First-principles data

Crystal & Symmetry & System & Theory & Remark & Result & measured \\
\hline
Au1 Ca4 Cu3 Ga2 & Cm, monoclinic & - & r²SCAN & - & formation energy from the elements -0.4 eV atom⁻¹ & - \\
κ-Co$_3$AlC & Pm-3m, cubic & - & LDA & - & mean atomic volume 10 A^3/atom & - \\
Ba2CdO3 & P-3m1 & - & PBEsol & doubtful: two programs disagree under PBEsol & formation energy from the elements -2.0 eV atom⁻¹ & - \\
Hf2 O8 Ru1 Ti1 & Cmmm, orthorhombic & - & r²SCAN & - & mean atomic volume 12 A^3/atom & - \\
Al5AsSb4 & R3m & +1% uniaxial strain along [1-100] & HSE06 & - & calculated minimum direct band gap 1.049 eV; energy difference ΔE with respect to the unstrained lattice 0.781 meV atom⁻¹; uniaxial stress (+ tensile, − compressive) 0.896 GPa & - \\
Cu1 Mo4 Nb3 & I4/mmm, tetragonal & - & LDA (VWN) & - & near-Fermi-level density of states (DOS, window half-width ≈ 0.2 eV) 0.924 states/eV per atom & - \\
C1 Ga2 N1 Ta4 & P-3m1, trigonal & lattice fixed to that of Ta$_4$Al$_2$CN & PBEsol & - & ρ$_{ab}$ (phonon-limited, 300 K) 17.32 μΩ-cm; ρ$_{ph}$(300 K) along c 99.98 μΩ-cm; electron-phonon interaction constant lambda 0.366; 300 K electron mean free path 7.281 nm & - \\
Ge1 Pt1 Ta1 & P2$_1$/m, monoclinic & - & r²SCAN & - & mean atomic volume 16 A^3/atom & - \\
Ga1 In1 Te1 & P3m1, trigonal & - & HSE06 & - & Debye temperature derived from elastic moduli 181.5 K & - \\
Ca1 In1 Mg1 & P4/nmm, tetragonal & at 3 GPa & r²SCAN & without LO-TO splitting & highest-frequency Γ mode without LO–TO splitting 262 1/cm & - \\
Al1 Co3 W2 & Cmmm, orthorhombic & - & r²SCAN & doubtful: a missing or small moment may come from starting with too little spin, or none & mean atomic volume 12 A^3/atom & - \\
Ag3 Sr1 Zn2 & P6/mmm, hexagonal & - & PBEsol & - & near-Fermi-level density of states (DOS, window half-width ≈ 0.2 eV) 0.294 states/eV per atom; direction-averaged ω$_p$ 6.317 eV; in-plane Drude plasma frequency 5.365 eV; Drude plasma energy ħω_p along the c axis 7.884 eV; product of resistivity and electron mean free path, averaged over directions 12.46 10⁻¹⁶ Ω m²; basal-plane resistivity scaling figure of merit (ρ$_{0λ}$) 15.85 10⁻¹⁶ Ω m² & - \\
B2 C2 Y1 & I4/mcm, tetragonal & lattice fixed to that of CaB$_2$C$_2$ & r²SCAN & - & calculated electronic band gap 0.0 eV & unstrained B2 C2 Y1 (P4/mbm): band gap = 0 eV (a metal, no gap) \\
Mg3 O4 Zn1 & Pmmm, orthorhombic & at 12 GPa & rigid-ion Morse (force field) & - & mean atomic volume 9 A^3/atom & - \\
Sr2RhGa & R3m & - & vdW-DF-cx & - & calculated electronic band gap 0.0 eV & - \\
Ge1 Ti1 Zr1 & P4/nmm, tetragonal & - & r²SCAN & - & near-Fermi-level density of states (DOS, window half-width ≈ 0.4 eV) 0.835 states/eV per atom; Γ-point frequency of the computational cell's topmost phonon branch 272.4 1/cm & - \\
Cd3 Se4 Sn1 & I-42m, tetragonal & +1% [100] uniaxial strain & r²SCAN & without LO-TO splitting & highest-frequency Γ mode without LO–TO splitting 174 1/cm & - \\
Li2 Mg1 Zn1 & Fm-3m, cubic & - & vdW-DF-cx & - & mean atomic volume 16 A^3/atom & - \\
As2 Au4 Sr1 & R-3m, rhombohedral & - & MACE-MPA-0 (machine-learned potential) & - & compression modulus 53 GPa & - \\
Al1 Ga2 N2 P1 & Imm2, orthorhombic & - & PET-MAD-S 1.6 (machine-learned potential) & - & lowest ω$_{opt}$(Γ) (< 0 if imaginary) 162.6 1/cm & - \\
V2Ir3Mg & P4/mmm & - & HSE06 & - & near-Fermi-level density of states (DOS, window half-width ≈ 0.2 eV) 0.650 states/eV per atom & - \\
F1 Ge1 La1 N2 & Cmcm, orthorhombic & -2.4% [100] uniaxial strain & HSE06 & - & longest center-to-vertex distance in the F coordination polyhedron 3.204 Å; mean strain normal to the load axis 0.421 % & - \\
Al2 N3 Sc1 & I-4m2, tetragonal & - & PBEsol & - & compression modulus 180 GPa & - \\
Br2 Cl1 Na3 & Cmcm, orthorhombic & - & r²SCAN & - & static dielectric constant κ 6 & - \\